DFT results

## rubidium iron selenide (RbFe2Se3) [Cmcm]
r2SCAN+rVV10 results
elastic shear modulus: 12.9 GPa
modulus of elasticity in tension: 32.6 GPa
Poisson's ratio: 0.26
crystallographic density Dx: 4.64 g/cm3
bulk modulus B: 21.5 GPa
universal elastic anisotropy index: 1.1

## Zr2TiSn intermetallic [P4/mmm]
DFT (r2SCAN) results
elastic shear modulus: 39.1 GPa
modulus of elasticity in tension: 104 GPa
Poisson's ratio: 0.33
crystallographic density Dx: 6.80 g/cm3
bulk modulus B: 99.2 GPa
universal elastic anisotropy index: 3.1

## (O2)SnF5 [C2]
r2SCAN+rVV10 results
elastic shear modulus: 15.3 GPa
modulus of elasticity in tension: 38.9 GPa
Poisson's ratio: 0.27
crystallographic density Dx: 3.77 g/cm3
bulk modulus B: 22.6 GPa
universal elastic anisotropy index: 5.9

## barium indium oxide (Ba4InO2) [Ima2]
r2SCAN+rVV10 results
elastic shear modulus: 9.8 GPa
modulus of elasticity in tension: 26.3 GPa
Poisson's ratio: 0.34
crystallographic density Dx: 5.28 g/cm3
bulk modulus B: 26.5 GPa
universal elastic anisotropy index: 4.0

## lithium vanadyl silicate [P4/nmm]
r2SCAN+U results
elastic shear modulus: 67.6 GPa
modulus of elasticity in tension: 169 GPa
Poisson's ratio: 0.25
crystallographic density Dx: 3.21 g/cm3
bulk modulus B: 108 GPa
universal elastic anisotropy index: 0.51
measured: bulk modulus 99 GPa (single crystal, 295 K, high-pressure single-crystal XRD to 8.5 GPa)

## magnesium aluminum chromium sulfide (Mg2Al3CrS8) [R-3m]
DFT (r2SCAN) results
elastic shear modulus: 39.3 GPa
modulus of elasticity in tension: 103 GPa
Poisson's ratio: 0.30
crystallographic density Dx: 2.76 g/cm3
bulk modulus B: 87.5 GPa
universal elastic anisotropy index: 1.2

## SmNiIn [P-62m]
DFT (r2SCAN) results
elastic shear modulus: 29.6 GPa
modulus of elasticity in tension: 79.9 GPa
Poisson's ratio: 0.35
crystallographic density Dx: 8.64 g/cm3
bulk modulus B: 88.2 GPa
universal elastic anisotropy index: 1.3

## ordered AuIn0.5Al0.5 [P2_1/m]
DFT (r2SCAN) results
elastic shear modulus: 21.8 GPa
modulus of elasticity in tension: 60.9 GPa
Poisson's ratio: 0.40
crystallographic density Dx: 11.7 g/cm3
bulk modulus B: 92.1 GPa
universal elastic anisotropy index: 5.9

## ZrPdAs [P-62m]
DFT (r2SCAN) results
elastic shear modulus: 59.3 GPa
modulus of elasticity in tension: 158 GPa
Poisson's ratio: 0.33
crystallographic density Dx: 8.73 g/cm3
bulk modulus B: 153 GPa
universal elastic anisotropy index: 0.24

## palladium boride (Pd13B2) [P-1]
DFT (r2SCAN) results
elastic shear modulus: 41.8 GPa
modulus of elasticity in tension: 116 GPa
Poisson's ratio: 0.39
crystallographic density Dx: 11 g/cm3
bulk modulus B: 173 GPa
universal elastic anisotropy index: 0.57

## scandium cobalt ruthenium phosphide (ScCo3Ru3P4) [P-6m2]
DFT (r2SCAN) results
elastic shear modulus: 115 GPa
modulus of elasticity in tension: 296 GPa
Poisson's ratio: 0.29
crystallographic density Dx: 7.82 g/cm3
bulk modulus B: 230 GPa
universal elastic anisotropy index: 0.01

## Sc6Te2S [C2/m]
DFT (r2SCAN) results
elastic shear modulus: 45.2 GPa
modulus of elasticity in tension: 114 GPa
Poisson's ratio: 0.26
crystallographic density Dx: 4.66 g/cm3
bulk modulus B: 76.8 GPa
universal elastic anisotropy index: 0.51

## CaYSc2S4 [P2/m]
DFT (r2SCAN) results
elastic shear modulus: 57.2 GPa
modulus of elasticity in tension: 142 GPa
Poisson's ratio: 0.24
crystallographic density Dx: 3.67 g/cm3
bulk modulus B: 91.9 GPa
universal elastic anisotropy index: 0.95

## Mg3Rh3In intermetallic [R-3m]
DFT (r2SCAN) results
elastic shear modulus: 62.2 GPa
modulus of elasticity in tension: 158 GPa
Poisson's ratio: 0.27
crystallographic density Dx: 6.87 g/cm3
bulk modulus B: 113 GPa
universal elastic anisotropy index: 0.06

## silver iron fluoride (Ag5Fe2F12) [C2/m]
r2SCAN+U results
elastic shear modulus: 11.8 GPa
modulus of elasticity in tension: 33.2 GPa
Poisson's ratio: 0.40
crystallographic density Dx: 5.31 g/cm3
bulk modulus B: 51.4 GPa
universal elastic anisotropy index: 3.3

## silver copper oxide (AgCu2O4) [P-1]
DFT (r2SCAN) results
elastic shear modulus: 24.4 GPa
modulus of elasticity in tension: 65.6 GPa
Poisson's ratio: 0.34
crystallographic density Dx: 5.74 g/cm3
bulk modulus B: 41.6 GPa
universal elastic anisotropy index: 9.1

## ordered Sr0.5Ca0.5O [P4/mmm]
DFT (r2SCAN) results
elastic shear modulus: 68.3 GPa
modulus of elasticity in tension: 168 GPa
Poisson's ratio: 0.23
crystallographic density Dx: 4.25 g/cm3
bulk modulus B: 103 GPa
universal elastic anisotropy index: 0.03

## Ca6GaSb2 [P-62m]
r2SCAN+rVV10 results
elastic shear modulus: 20.6 GPa
modulus of elasticity in tension: 52.4 GPa
Poisson's ratio: 0.27
crystallographic density Dx: 3.35 g/cm3
bulk modulus B: 37.9 GPa
universal elastic anisotropy index: 1.0

## barium gold zinc germanide (Ba2Au4ZnGe3) [P-4m2]
DFT (r2SCAN) results
elastic shear modulus: 28.1 GPa
modulus of elasticity in tension: 74.6 GPa
Poisson's ratio: 0.33
crystallographic density Dx: 9.88 g/cm3
bulk modulus B: 72.9 GPa
universal elastic anisotropy index: 0.69

## AgZnF3 [Pm-3m]
DFT (r2SCAN) results
elastic shear modulus: 30.7 GPa
modulus of elasticity in tension: 83.5 GPa
Poisson's ratio: 0.36
crystallographic density Dx: 6.04 g/cm3
bulk modulus B: 98.6 GPa
universal elastic anisotropy index: 0.56

## Sr2RhPtZn intermetallic [Imm2]
DFT (r2SCAN) results
elastic shear modulus: 30.8 GPa
modulus of elasticity in tension: 80.5 GPa
Poisson's ratio: 0.31
crystallographic density Dx: 7.80 g/cm3
bulk modulus B: 69.2 GPa
universal elastic anisotropy index: 0.35

## gadolinium trihydride [P-3c1]
DFT (r2SCAN) results
elastic shear modulus: 55.2 GPa
modulus of elasticity in tension: 134 GPa
Poisson's ratio: 0.21
crystallographic density Dx: 6.66 g/cm3
bulk modulus B: 77.8 GPa
universal elastic anisotropy index: 0.62
measured: density 6.57 g/cm³, bulk modulus 80 GPa (hcp, pressure derivative fixed at 4, X-ray compression)

## TbPdIn intermetallic [P-62m]
DFT (r2SCAN) results
elastic shear modulus: 28.8 GPa
modulus of elasticity in tension: 78.6 GPa
Poisson's ratio: 0.36
crystallographic density Dx: 9.67 g/cm3
bulk modulus B: 95.0 GPa
universal elastic anisotropy index: 0.88

## ScNiCu2 intermetallic [I4/mmm]
DFT (r2SCAN) results
elastic shear modulus: 35.2 GPa
modulus of elasticity in tension: 97.1 GPa
Poisson's ratio: 0.38
crystallographic density Dx: 7.25 g/cm3
bulk modulus B: 134 GPa
universal elastic anisotropy index: 3.4